Ni3Mo2O8(TeO3) (C2/m): theory against experiment

Volume. Experiment gives 12.08 Å³/atom (293 K, diffraction). Calculations give 12.14 Å³/atom with r2SCAN+U and 11.99 Å³/atom with DFT (r2SCAN).